compound, symmetry, system, functional, volume [Å3/atom], experiment
orthorhombic CaCO3, #62, under uniaxial strain of -2% in the [001] direction, PBE, 12.8, unstrained CaCO3 (Pnma): volume = 12.53 Å³/atom (diffraction)
AlGaP2, P-4m2, -, PBEsol+D3, 20.3, -
ZrPtSi2, Pmn21, -2.4% biaxial strain in the (010) plane, PBE, 15.6, -
cubic SrTiO3, Pm-3m, +2% biaxial strain in the (001) plane, PBEsol, 12.2, unstrained SrTiO3 (Pm-3m): volume = 11.91 Å³/atom (diffraction)
trigonal TiZr2O6, #164, -, PBEsol, 10.3, -
TiSnSe4, P2/m, -3% biaxial strain in the (100) plane, LDA, 22.3, -
orthorhombic GaSbSe3, #71, -, MACE-MPA-0 (machine-learned potential), 24.6, -
Ga4Se3S, P3m1, -, PBE+D3(BJ), 23.6, -
hexagonal MoP, #194, -, r²SCAN, 14.4, MoP (P-6m2): volume = 14.35 Å³/atom (diffraction)
WAs, I41md, -, LDA, 15.8, -
orthorhombic Rb2YTe2F, #65, -, PBE, 34.2, -
CaBe2Ge2-type LaIr2Si2, -, under uniaxial strain of +1% in the [001] direction, PBE, 17.9, unstrained LaIr2Si2 (I4/mmm): volume = 17.18 Å³/atom (diffraction)
Sn3GeSi8, Cm, +1% uniaxial strain along [010], PET-OMAD-S (machine-learned potential), 23.5, -
YSc2N3, I4/mmm, +1.6% biaxial strain in the (001) plane, rev-vdW-DF2, 12.9, -
monoclinic WMo2GeSi5, #8, -, PBEsol, 13.6, -
trigonal GaBNP, #156, external pressure of 2 GPa, r2SCAN+rVV10, 12.7, -